First-principles data

PBE0-1/3 gives In2O3 in Pbcn, No. 60 (+3% biaxial strain in the (010) plane) a calculated min. direct gap of 3.874 eV, a strain energy E_s of 20.37 meV/atom and a half-trace of the in-plane stress tensor (compression negative) of 8.597 GPa. Experiment gives unstrained In2O3 (cubic bixbyite, Ia-3) an optical gap of 3.75 eV.
B1WC gives N3PZn2 in Cmc2_1, No. 36 (-1% biaxial strain in the (010) plane) a calculated min. direct gap of 4.872 eV.
r²SCAN+SOC predicts that Br2ClCs4F4I in Amm2, No. 38 has a calculated min. direct gap of 2.599 eV.
HSE06 gives Mg2N2Ni in C2/m, No. 12 (-1.5% biaxial strain in the (001) plane) (remark: doubtful) a calculated min. direct gap of 0.948 eV.
DD-r²SCANH predicts that 2H-CuO2Sc (+2% uniaxial strain along [0001]) has a calculated min. direct gap of 4.133 eV. When unstrained CuO2Sc (3-layer polytype, R-3m) is measured, the optical gap is 3.88 eV (powder, UV-vis absorption spectra).
CAM-B3LYP gives Cs2K2Cd4AsP3 in Cm (at 1 GPa) a calculated min. direct gap of 3.213 eV.
HSE06 gives foordite Nb2O6Sn (-2.4% uniaxial strain along [100]) a calculated min. direct gap of 2.599 eV.
LDA gives Cl2GeI2Pb in P-1, No. 2 (on the lattice of SnPbCl2I2) a calculated min. direct gap of 2.260 eV.
HISS predicts that Cd2GeSb4Si in I-4, No. 82 (at 3 GPa) has a calculated min. direct gap of 1.209 eV.
HSE06 gives La2O6PtZn in R-3, No. 148 a calculated min. direct gap of 3.502 eV and a directional harmonic mean hole mass ⟨1/m_h*⟩⁻¹ of 1.847 m₀.
LC-ωPBE predicts that AlGaIn2P2Sb2 in P1, No. 1 has a calculated min. direct gap of 5.610 eV.
HSE06 gives Ge5SSe3Te in R3m, No. 160 (at 3 GPa) a calculated min. direct gap of 0.570 eV.